r2SCAN run on MnGaAl (I4/mmm, no. 139) finished: formation energy = -0.16 eV/atom
HSE06 run on Cs2KTlF6 (Fm-3m, no. 225) finished: formation energy = -2.54 eV/atom
r2SCAN run on CoSiTe (P21/c, no. 14) finished: formation energy = -0.15 eV/atom
PBEsol run on Lu2HgF8 (C2/m, no. 12) finished: formation energy = -3.27 eV/atom
r2SCAN run on RbKSi2 (C2/c, no. 15), no spin finished: formation energy = -0.13 eV/atom
r2SCAN+U run on Li2NiTiO4 (I-4m2) finished: formation energy = -2.42 eV/atom
r2SCAN run on BaCdAs (Cmc21) finished: formation energy = -0.94 eV/atom
r2SCAN+rVV10 run on K2AgBi (Cmcm, no. 63) finished: formation energy = -0.40 eV/atom
r2SCAN run on Ba2CuSbTe (P63/mmc, no. 194) finished: formation energy = -1.33 eV/atom
r2SCAN+U run on CsCrO2 (Pna21, no. 33) finished: formation energy = -1.83 eV/atom
r2SCAN run on β-barium orthotitanate finished: formation energy = -3.29 eV/atom [observed: formation enthalpy = -2243 kJ/mol]
r2SCAN run on K2Ge4Se4S5 (P1, no. 1) finished: formation energy = -0.61 eV/atom
HSE06 run on RbInW2O8 (P-3m1, no. 164) finished: formation energy = -2.09 eV/atom
r2SCAN run on PdTlPb6 (P4bm, no. 100) finished: formation energy = -0.04 eV/atom
r2SCAN+rVV10 run on Ca3SnI8 (R-3m, no. 166) finished: formation energy = -1.52 eV/atom
r2SCAN run on Ca4MgO5 (C2/m) finished: formation energy = -3.11 eV/atom